* tetragonal V4CrN5 in #87: DFT-PBEsol heat of formation -1.07 eV per atom
* NiWO4 in P2/c, spins ferromagnetic: DFT-PBE maximum local spin moment 1.544 μB [observed: NiWO4 (P2/c): ordered moment 2.25 μB (for Ni, by neutron diffraction, on a single crystal)]
* Ge5Si in Imm2, +0.5% biaxial strain in the (001) plane: SevenNet-0 (machine-learned potential) (remark: without LO-TO splitting) ω_max(Γ) 305 cm-1
* orthorhombic Sr2SnS4 in #40, uniaxial strain ε = +2% along [100]: DFT-r2SCAN harmonic average of the effective mass of holes over crystal directions 1.109 m0, E_strained − E_unstrained 1.217 meV/atom, uniaxial stress (+ tensile, − compressive) 0.743 GPa
* orthorhombic Ge3Zr2TiO9 in #38: SevenNet-0 (machine-learned potential) lowest optical-branch frequency at the BZ center (negative for an imaginary mode) -253.0 cm-1
* Li3Al2 in R-3m, +3.6% biaxial strain in the (11-20) plane: r²SCAN+D3(BJ) calculated electronic band gap 0.00 eV
* Cs2Sn4Cl5Br5 in Cm: DFT-PBEsol (remark: doubtful: it includes the strain energy of another functional's geometry) heat of formation -1.25 eV per atom
* orthorhombic AgAuS in #62: DFT-PBEsol ρ_calc 9.347 g/cc, average nearest-neighbor distance 2.398 angstrom, length of lattice vector a 7.755 angstrom, b lattice parameter 4.411 angstrom, length of lattice vector c 6.999 angstrom, average nearest-neighbor distance at the 3-coordinate Au site 2.486 angstrom [observed: AgAuS (petrovskaite): density 9.44 g/cm³ (X-ray density)]
* monoclinic EuCaMn4P4 in #10, biaxially strained by +0.8% in the (001) plane: MACE-MPA-0 (machine-learned potential) E_strained − E_unstrained 1.022 meV/atom, mean in-plane normal stress in the tension-positive convention 1.178 GPa
* trigonal Pb6SeTe5 in #164, uniaxial strain ε = -2% along [11-20]: DFT-r2SCAN length of lattice vector a 4.572 angstrom, length of lattice vector c 22.62 angstrom, ρ_calc 8.048 g/cc, average nearest-neighbor distance 3.213 angstrom, shortest Se nearest-neighbour distance 3.111 angstrom, longest Se bond length in the first coordination shell 3.142 angstrom
* orthorhombic Ba2AgSi3 in #70: PET-OMat-S+D3(BJ) (machine-learned potential) atomic volume 25.9 Å³ per atom [observed: volume 26.30 Å³/atom (diffraction)]
* orthorhombic NbPtNi in #44, with the lattice vectors of VPtNi: DFT (LDA) density of states within about 0.2 eV of the Fermi energy 0.580 states/eV per atom, mean Fermi velocity ⟨vF⟩ 5.270 10⁵ m/s
* Al2PAs in P-4m2, +4.5% shear strain between [100] and [001]: WC calculated minimum direct band gap 1.162 eV
* hexagonal Ti4ZnSiC2 in #187: DFT-r2SCAN atomic volume 13.3 Å³ per atom
* Cu2CdSiSe4 in I-4, +0.5% uniaxial strain along [001]: DFT-PBEsol electron band mass 0.06 m0
* rhombohedral WNbCrN3 in #155: HSE03 maximum local spin moment 2.478 μB
* Ga2NSb in P3m1: DFT (LDA) density of states within about 0.2 eV of the Fermi energy 0.349 states/eV per atom
* CrN in I4/mmm, +2.25% shear strain between [110] and [001]: DFT-r2SCAN (remark: doubtful) density of states within about 0.4 eV of the Fermi energy 0.102 states/eV per atom
* orthorhombic HfZrTi2O8 in #44, (001) biaxial strain, ε∥ = +1.6%, ε⊥ = 0: DFT-PBEsol (remark: doubtful) electron band mass 1.31 m0
* Ga3AlAs4 in Cm, Cm order with 46% unlike pairs: PET-OMat-S (machine-learned potential) atomic volume 23.7 Å³ per atom
* Pb3HfTi2O9 in P4/mmm: DFT-PBEsol harmonic average of the effective mass of holes over crystal directions 0.413 m0
* tetragonal Cs2V4O9 in #84: PBE+U total magnetic moment per atom 0.27 μB/atom
* tetragonal Fe2Si3 in #116: DFT-PBEsol atomic volume 11.7 Å³ per atom
* tetragonal ordered ZnS0.5Se0.5 in #115: r²SCAN+D3(BJ) atomic volume 20.8 Å³ per atom